Pt$_{2}$Hf$_{2}$Se$_{3}$STe$_{4}$, atomically thin sheet
functional: PET-OMAD-S (machine-learned potential)
remark: doubtful: the cells may differ in a second way, such as a distortion that only some of them made, so their differences needn't come from the stated change
ΔE$_{mix}$ vs. isostructural 2D HfPtS$_{2}$Te$_{2}$ and 2D HfPtSe$_{2}$Te$_{2}$: -0.631 meV/atom

tin triphosphide(10$\bar{1}$1) surface (R$\bar{3}$m), 10.9 Å film
functional: PBE+D3
DOS near E$_{F}$ (about ±0.2 eV): 0.217 states/eV per atom

MnCr2O4 (F-43m), neutral Mn vacancy (site 2 of 2), 28-atom cell
functional: PBEsol
average outward displacement of the defect's nearest neighbors: 0.104 Å
maximum displacement of a host atom from its unrelaxed position: 0.104 Å

MgZn7O8 (P3m1), N substituting for O (site 8 of 8), 12.5% N
functional: PBEsol
lattice parameter a: 3.227 Å
unit cell dimension c: 21.06 Å
⟨d$_{NN}$⟩ (dopant site, 4-fold coordination): 1.996 Å
volumetric strain based on volume per atom: 0.112 %

1T-tin disulfide, atomically thin sheet, 4 layers
functional: PBE+D2
E$_{vac}$ − E$_{CBM}$: 5.22 eV
measured: SnS2 (P-3m1): electron affinity = 4.16 eV (single crystal, 300 K, slight surface contamination, possible band bending, XPS and IPES)

AlIn$_{3}$N$_{4}$(11$\bar{2}$0) surface (P3m1), 3.4 Å film
functional: HSE06@PBE
IP: 6.30 eV

zinc-blende aluminum phosphide(110) surface, 11.7 Å film
functional: r2SCAN
IP: 6.00 eV

rock-salt scandium monoselenide
functional: PBE
average volume per atom: 20.4 Å³/atom
measured: volume = 20.09 Å³/atom (diffraction)

yttrium tantalate (P2$_{1}$)
functional: HSE06
calculated widest band gap in the vicinity of the Fermi level: 4.645 eV
calculated energy separation between the highest filled and lowest empty states: 4.645 eV
measured: YTaO4 (phase not stated): optical gap = 5.1 eV (absorbance spectrum)

CdCl2-type NiI2 (R-3m), sheet, 2 layers
functional: LDA
remark: not the ground state
E$_{vac}$ − E$_{CBM}$: 5.21 eV

NiFeBeSi, (110)-oriented film, about 8 Å thick, with Zn for the outermost Be
functional: PBEsol
vacuum work function: 4.85 eV

CsCl-type CuPd(110) surface, 12.8 Å film
functional: MACE-MPA-0 (machine-learned potential)
surface formation energy: 1.35 J m⁻²